orthorhombic ZnGeN₂ (space group Pna2₁, no. 33) (-1.5% equibiaxial strain in (001)) was studied in DFT-PBEsol, where its elastic strain energy equals 7.207 meV/atom.
tetragonal ordered Zr₀.₅Ti₀.₅Se₂ (space group P-4m2, no. 115) was studied in PBEsol+U, where its cell volume per atom equals 22.3 Å³ per atom. Measurements on Zr0.5Ti0.5Se2 (P2/m) find a volume of 23.13 Å³/atom (diffraction).
GaBiO4 (space group P3121) was studied in RPBE+D3 (remark: doubtful), where its hole effective mass (harmonic mean over directions) equals 5.817 m₀.
tetragonal ordered PbS₀.₂Te₀.₈ (space group I4/mmm, no. 139) (P = 1.5 GPa) was studied in DFT-PBEsol (remark: doubtful: the gap is so narrow that the bands may be inverted), where its hole effective mass (harmonic mean over directions) equals 0.101 m₀.
InSe (space group F-43m) was studied in DFT-r2SCAN, where its density of states within about 0.2 eV of the Fermi energy equals 0.582 states/eV per atom and its average band velocity magnitude at EF equals 4.891 10⁵ m/s.
trigonal Ga₂AlAs₃ (space group P3m1, no. 156) (-2.4% equibiaxial strain in (10-10)) was studied in DFT-PBE, where its lattice constant c equals 9.728 Å, its crystallographic density Dx equals 4.695 g/cc, its nearest-neighbor distance averaged over all atoms equals 2.453 Å, its shortest Ga–neighbor distance in the first coordination shell equals 2.454 Å, its longest Ga bond length in the first coordination shell equals 2.489 Å and its strain component in the direction normal to (10-10) equals 1.514 %.
rhombohedral ScInAl₂O₆ (space group R3, no. 146) was studied in MACE-MPA-0 (machine-learned potential), where its frequency of the lowest Γ-point optical mode (negative values denote imaginary frequencies) equals 166.3 1/cm.
TiSiC2 (space group P63mc) was studied in HSEsol, where its calculated energy gap equals 1.67 eV.
gamma-Li₃AsO₄ (+0.75% equibiaxial strain in (001)) was studied in PBE0@PBE, where its calculated direct band gap equals 6.794 eV.
Within DFT-PBEsol, TaNbO5 (space group Pm) is found to have a calculated energy gap of 1.75 eV.
Within vdW-DF2, CdI2-type MgI2 (space group P-3m1) (+2.4% biaxial strain in the (0001) plane) is found to have a frequency of the lowest Γ-point optical mode (negative values denote imaginary frequencies) of 63.74 1/cm.
Within DFT-PBE, Y2Ru2GeSi (space group Pmn21) (+1% uniaxial strain along [100]) is found to have a density of states within about 0.4 eV of the Fermi energy of 0.665 states/eV per atom, an elastic strain energy of 0.468 meV/atom and a uniaxial stress σ (positive in tension) of 0.894 GPa.
rhombohedral InGaAl₂P₄ (space group R3m, no. 160) (-3% equibiaxial strain in (0001), other strain components zero) was studied in GFN1-xTB (tight binding) (remark: without LO-TO splitting), where its highest optical phonon frequency at Γ equals 438 1/cm.
monoclinic PtPd₂Ni₅Si₈ (space group Pm, no. 6) was studied in DFT-PBEsol, where its cell parameter a equals 5.308 Å, its length of lattice vector b equals 3.390 Å, its lattice constant c equals 11.50 Å, its crystallographic density Dx equals 7.434 g/cc, its nearest-neighbor distance averaged over all atoms equals 2.315 Å and its interaxial angle β in the conventional cell equals 90.26 °.
rhombohedral NiZn (space group R-3m, no. 166) (initial symmetry C2/m) was studied in WC, where its density of states within about 0.2 eV of the Fermi energy equals 0.737 states/eV per atom, its average band velocity magnitude at EF equals 4.300 10⁵ m/s and its E − E(CsCl-type) equals 132.2 meV/atom.
orthorhombic Pb₂MgFeO₄ (space group Pmmm, no. 47) was studied in DFT-PBEsol, where its density of states within about 0.2 eV of the Fermi energy equals 0.358 states/eV per atom, its spin polarization ratio near the Fermi energy equals -65.89 % and its maximum atom-resolved spin moment equals 2.669 Bohr magnetons.
Within DFT (LDA), LiAuS (space group Fddd) (+1% biaxial strain in the (100) plane) is found to have a calculated energy gap of 1.04 eV.
Within PET-OMAD-S (machine-learned potential), FeSi-type RuSi (space group P213) is found to have a cell volume per atom of 12.9 Å³ per atom.
Within DFT-PBEsol, hexagonal ordered W₀.₅Mo₀.₅Te₂ (space group P-6m2, no. 187) is found to have a calculated direct band gap of 0.926 eV.
Within HSE06@PBE, α-Li₃N (+1% equibiaxial strain in (0001)) is found to have a calculated energy gap of 2.05 eV. In the lab, unstrained Li3N (P6/mmm) shows a band gap of 2.2 eV (300 K).
A sheet of Nb2Se2STe (+2% uniaxial strain in its plane, at right angles to a shortest lattice vector, other dimensions held) was studied in DFT-PBE (remark: doubtful), where its vacuum work function equals 5.27 eV.
Within DFT (LDA), hexagonal ordered W₀.₅Mo₀.₅Co₃ (space group P-6m2, no. 187) (remark: doubtful: it includes the strain energy of another functional's geometry) is found to have a formation energy from the elements of -0.18 eV atom⁻¹.
Within DFT-r2SCAN, calcite LuBO3 (space group R-3c) is found to have a me* of 0.47 m₀.
hexagonal NaSb (space group P6₃/mmc, no. 194) (input structure: wurtzite (B4)) was studied in DFT-PBEsol (remark: doubtful), where its average band velocity magnitude at EF equals 3.484 10⁵ m/s.
Within revPBE+D3(BJ), Ga2SeS (space group P-6m2) (-2% uniaxial strain along [1-100]) is found to have a calculated energy gap of 1.30 eV.
tetragonal PbCl₂ (space group P4₂/mnm, no. 136) was studied in PET-MAD-S 1.6 (machine-learned potential), where its cell volume per atom equals 33.7 Å³ per atom. In experiments on PbCl2 (Pnma), the volume is 25.91 Å³/atom (diffraction).
orthorhombic V₂SeO₄F₂ (space group Imma, no. 74) was studied in PBE+U, where its maximum atom-resolved spin moment equals 1.900 Bohr magnetons.
orthorhombic CuCoPtNi (space group Pmmm, no. 47) (-0.75% equibiaxial strain in (100)) was studied in DFT-PBEsol (remark: doubtful: it includes the strain energy of another functional's geometry), where its elastic strain energy equals 4.788 meV/atom.
Within rSCAN, hexagonal In₂GaAlO₆ (space group P-6m2, no. 187) is found to have a calculated energy gap of 2.45 eV.
rhombohedral Ge₂Ga₂Te₅ (space group R3m, no. 160) (+1.5% equibiaxial strain in (0001), other strain components zero) was studied in rev-vdW-DF2 (remark: doubtful), where its density of states within about 0.2 eV of the Fermi energy equals 0.308 states/eV per atom.
Within PET-MAD-S 1.6 (machine-learned potential), trigonal NaAgF₂ (space group P3m1, no. 156) is found to have a cell volume per atom of 13.4 Å³ per atom.
Within DFT-PBE, cubic ordered Si₀.₆₂₅Ge₀.₃₇₅ (space group P-43m, no. 215) (+2.4% equibiaxial strain in (111), other strain components zero) is found to have a me* of 0.13 m₀.